When cadmium mercury zinc selenide (CdHg2Zn2Se5) (#160) is calculated with HISS, the theoretical smallest direct gap is 1.119 eV and the hole mass (harmonic mean over directions) is 0.232 m_e.
We ran HSE06 on the (0 1 0) surface of strontium magnesium tin nitride (SrMg3SnN4) (#8) (slab thickness = 6.9 Å) and found that its theoretical smallest direct gap is 0.934 eV.
We ran sX-LDA on the (1 0 0) surface of Al2PAs (#29) (slab thickness = 10.2 Å) and found that its theoretical smallest direct gap is 1.862 eV.
When the (11-20) surface of lithium hexafluoroplumbate (#162) (slab thickness = 5.0 Å) is calculated with HISS, the theoretical smallest direct gap is 5.681 eV.
We ran HSE03 on the (1 1 0) surface of rock-salt tin selenide (#225) (slab thickness = 12.6 Å) and found that its theoretical smallest direct gap is 0.633 eV. In experiments on bulk SnSe (orthorhombic layered, Pnma), the smallest direct gap is 1.06 eV (single crystal, 300 K, spectroscopic ellipsometry).
When the (0 1 0) surface of rubidium potassium fluoride (RbK4F5) (#12) (slab thickness = 7.6 Å) is calculated with GGA-PBEsol, the theoretical smallest direct gap is 4.751 eV.
We ran TASK on scheelite-type ScVO4 (I41/a) and found that its theoretical smallest direct gap is 3.233 eV. Experiment gives ScVO4 (I41/amd) an optical gap of 3.49 eV (77 K, lowest band of the luminescence excitation spectrum).
We ran LDA on a sheet of InGaTe2 (P-3m1) (3 layers) and found that its theoretical smallest direct gap is 0.661 eV.
When Li2BrI (#8) is calculated with HISS, the theoretical smallest direct gap is 5.699 eV.
We ran HSE06+D3 on a freestanding sheet of C2N2H5Cl (#36) (2-layer stack) and found that its theoretical smallest direct gap is 5.749 eV.
We ran HSE06 on the (11-20) surface of MgCd2STe2 (P3m1) (4.4 Å film) and found that its theoretical smallest direct gap is 3.168 eV.
When the (0 1 0) surface of copper iron sulfide (CuFe2S3) (#62) (slab thickness = 4.8 Å) is calculated with HSE06 (remark: doubtful), the theoretical smallest direct gap is 0.521 eV.